crystal & space group & case & method & remark & result & measured \\
\hline
black P & Cmce & -2.25% axial strain in the [100] direction & HSE06+D3(BJ) & - & V/N 17 Å³ per atom & unstrained P (Cmce): volume 19.03 Å³/atom (293 K, diffraction) \\
Bi2Sb4O8Se & P-1 & - & DFT-PBEsol & without LO-TO splitting & ω_max(Γ) 663 cm^-1 & - \\